formula  space group  case  measured  theory  remark  result
DyHg  No. 221  -  volume = 24.84 Å³/atom (diffraction)  GGA-PBEsol  -  average volume per atom 25 Å3/atom
Ca2Ag7Al3  No. 10  -  -  r²SCAN  -  lattice parameter a 5.658 angstrom; lattice parameter b 4.518 angstrom; c-axis lattice parameter 9.321 angstrom
Ti2NbCo3  No. 15  vanadium substituting for Nb, sublattice concentration 1/4  -  r²SCAN  -  near-Fermi-level density of states (DOS, window half-width ≈ 0.4 eV) 0.715 states/eV per atom
Au3Ag2In  No. 187  -  -  GGA-PBEsol  -  near-Fermi-level density of states (DOS, window half-width ≈ 0.2 eV) 0.272 states/eV per atom
(100) WP2 surface  No. 36  film 9.5 angstroms in thickness  -  rev-vdW-DF2  -  electron work function 5.0 eV
(101) VW4Si3 surface  No. 140  film 10.7 angstroms in thickness  -  HSE  -  calculated band gap 0.0 eV
Ca3InO  No. 221  Hf substituting for Ca (Hf(Ca)), sublattice concentration 1/21  -  r2SCAN+SOC  doubtful: it includes the strain energy of another functional's geometry  ΔE_sub 0.7 eV
chalcopyrite CuInTe2  -  Co substituting for Cu (Co(Cu)), sublattice concentration 1/8  undoped CuInTe2 (chalcopyrite, I-42d): band gap = 0.95 eV (298 K)  r2SCAN+rVV10  doubtful: the moment doesn't fit the electron count, so bands are partly filled on this k-mesh  calculated largest energy gap near the Fermi level 0.421 eV; calculated ε(lowest unoccupied) − ε(highest occupied) 0.000 eV
Mg3Rh2PdIn3  No. 189  -  -  HSE  -  near-Fermi-level density of states (DOS, window half-width ≈ 0.4 eV) 0.349 states/eV per atom
Hf4AlC2Sb  No. 187  Sn substituting for Sb (Sn(Sb)), sublattice concentration 1/4  -  mBEEF  -  near-Fermi-level density of states (DOS, window half-width ≈ 0.4 eV) 0.346 states/eV per atom
Sn3Ge3Si5C  No. 8  -  -  MS-PBEl  doubtful: it includes the strain energy of another functional's geometry  formation energy 0.3 eV/atom
MgHfBi  No. 129  -  -  vdW-DF3-opt1  -  calculated band gap 0.0 eV
rock-salt SrO  Fm-3m  H substituting for O, 1 in 16  undoped SrO (Fm-3m): band gap = 5.8 eV  GGA-PBEsol  -  calculated largest energy gap near the Fermi level 3.116 eV; calculated ε(lowest unoccupied) − ε(highest occupied) 0.000 eV
Au2Cu3  No. 166  neutral Au-site vacancy (V(Au)), 35-atom supercell  -  BEEF-vdW  -  near-Fermi-level density of states (DOS, window half-width ≈ 0.4 eV) 0.277 states/eV per atom
Sc3FeC4  No. 71  -  volume = 11.16 Å³/atom (293 K, diffraction)  GGA-PBEsol  -  average volume per atom 11 Å3/atom
Mo6CuPt  No. 200  -  -  AM05  -  Debye temperature from elastic wave velocities 422.6 K
Ca3Bi2Sb  No. 193  Ti substituting for Ca (Ti(Ca)), with 5.56% titanium  -  HSE  -  calculated ε(lowest unoccupied) − ε(highest occupied) 0.000 eV
Tl5BiTe4  No. 12  -  -  GGA-PBEsol  -  calculated band gap 0.2 eV
(11-20) RbAlSbH surface  No. 160  film 17.5 angstroms in thickness  -  DFT-LDA  doubtful: it includes the strain energy of another functional's geometry  E_surf 0.4 J/m²
(101) TaRu3Si2 surface  No. 123  film 11.1 angstroms in thickness  -  EV93  -  near-Fermi-level density of states (DOS, window half-width ≈ 0.2 eV) 0.506 states/eV per atom
(10-10) ZrCu2Ga surface  No. 194  film 7.2 angstroms in thickness  -  GGA-PBEsol  -  electron work function 3.9 eV
CaPdF4  No. 140  Sr substituting for Ca (Sr(Ca)), sublattice concentration 1/4  -  r²SCAN  -  lattice parameter a 5.607 angstrom; c-axis lattice parameter 10.55 angstrom; mean distance between the dopant and its 8 nearest neighbours 2.481 angstrom; ΔV_atom/V_atom 3.081 %
CsK2CdF5  No. 71  -  -  SevenNet-l3i5 (machine-learned potential)  -  average volume per atom 21 Å3/atom
Ge  No. 139  -  -  GGA-PBEsol  -  near-Fermi-level density of states (DOS, window half-width ≈ 0.4 eV) 0.444 states/eV per atom
(11-20) YbAl2Si2 surface  No. 164  film 12.4 angstroms in thickness  -  HSE  doubtful: it includes the strain energy of another functional's geometry  E_surf 1.0 J/m²
(110) HfPdZn2 surface  No. 216  film 6.7 angstroms in thickness  -  r²SCAN  -  average nearest-neighbor distance 2.629 angstrom; separation of the film's two opposite outermost atomic planes 5.251 angstrom; closest atom–atom distance 2.588 angstrom
WCoPt  Imm2  (010) surface, 9.2 Å film  -  HSE  doubtful: it includes the strain energy of another functional's geometry  E_surf 1.6 J/m²
(10-10) Y6GaSn2 surface  No. 189  film 7.1 angstroms in thickness  -  BEEF-vdW  doubtful: it includes the strain energy of another functional's geometry  E_surf 1.1 J/m²
(001) Cs2MnSnTe4 surface  No. 70  film 6.3 angstroms in thickness  -  SevenNet-0 (machine-learned potential)  -  E_surf 0.1 J/m²
Sn2NiF6  P-3  (10-10) surface, 10.1 Å film  -  r2SCAN+rVV10  doubtful: it includes the strain energy of another functional's geometry  E_surf 0.4 J/m²
PbZnS2  P3m1  neutral Pb vacancy (4-fold site), 32-atom cell, from the pure elements  -  DFT-LDA  doubtful: it includes the strain energy of another functional's geometry  E_f 2.2 eV
K2PdS2  Cmc21  neutral S vacancy (site 1 of 2), 30-atom cell, from the pure elements  -  GGA-PBEsol  -  E_f 2.6 eV